Calculated properties

Ag3Cu3Sn2 [Pm, no. 6], +2% isotropic strain within the (100) plane
functional: GGA-PBEsol
density of states N(E) averaged over approximately E_F ± 0.2 eV: 0.270 states/eV per atom
E_strained − E_unstrained: 5.042 meV per atom
avg. in-plane stress (+ = tension): 2.388 GPa

Ta3C2 [P63/mmc, no. 194]
functional: GGA-PBEsol
density of states N(E) averaged over approximately E_F ± 0.2 eV: 0.598 states/eV per atom

PdNiSi [F-43m]
functional: WC
density of states N(E) averaged over approximately E_F ± 0.2 eV: 0.618 states/eV per atom
mean carrier speed at the Fermi energy: 6.574 10⁵ m/s

tetragonal WSi2
functional: DFT-LDA
density of states N(E) averaged over approximately E_F ± 0.2 eV: 0.081 states/eV per atom
Voigt–Reuss–Hill shear modulus: 204.8 GPa
isotropic Young's modulus in the Voigt–Reuss–Hill (VRH) scheme: 479.8 GPa
ΔE relative to P6222: -67.73 meV per atom
lab value: shear modulus = 204 GPa, Young's modulus = 438 GPa (tetragonal)

WPt3 [I4/mmm, no. 139], -2.25% isotropic strain within the (001) plane
functional: PW91
density of states N(E) averaged over approximately E_F ± 0.2 eV: 0.605 states/eV per atom
mean carrier speed at the Fermi energy: 5.003 10⁵ m/s

Mg2YPO2 [I4/mmm], on the lattice of Mg2ScPO2
functional: GGA-PBEsol
density of states N(E) averaged over approximately E_F ± 0.2 eV: 0.020 states/eV per atom

MgCuO2 [P-6m2, no. 187]
functional: DFT-LDA
density of states N(E) averaged over approximately E_F ± 0.2 eV: 0.451 states/eV per atom
mean carrier speed at the Fermi energy: 2.944 10⁵ m/s

InTlSe2 [I4/mcm, no. 140]
functional: LDA (VWN)
density of states N(E) averaged over approximately E_F ± 0.2 eV: 0.291 states/eV per atom

PdSn [R-3m, no. 166]
functional: GGA-PBE
density of states N(E) averaged over approximately E_F ± 0.2 eV: 0.546 states/eV per atom
mean carrier speed at the Fermi energy: 6.890 10⁵ m/s

Al3Ni [Pm-3m, no. 221]
functional: PBE+SOC
density of states N(E) averaged over approximately E_F ± 0.2 eV: 0.483 states/eV per atom
mean carrier speed at the Fermi energy: 6.958 10⁵ m/s
Voigt–Reuss–Hill shear modulus: 35.85 GPa
isotropic Young's modulus in the Voigt–Reuss–Hill (VRH) scheme: 97.07 GPa
second-order elastic constant C11: 186.7 GPa
second-order elastic constant C12: 72.58 GPa
lab value: Al3Ni (Pnma): Young's modulus = 138 GPa (single crystal, whisker, along its axis, median)

Fe2CoCu [P2/m], +1.2% biaxial strain in the (001) plane
functional: LDA (VWN)
density of states N(E) averaged over approximately E_F ± 0.2 eV: 0.965 states/eV per atom
mean carrier speed at the Fermi energy: 2.683 10⁵ m/s
spin polarization P close to the Fermi level: -55.26 %
largest local spin magnetic moment μ_spin: 2.512 μB

cubic perovskite BaFeO3, +1% biaxial strain in (001), no Poisson relaxation
functional: GGA-PBE
density of states N(E) averaged over approximately E_F ± 0.2 eV: 0.230 states/eV per atom
spin polarization P close to the Fermi level: -20.49 %
largest local spin magnetic moment μ_spin: 2.872 μB
E_strained − E_unstrained: 2.278 meV per atom
avg. in-plane stress (+ = tension): 2.856 GPa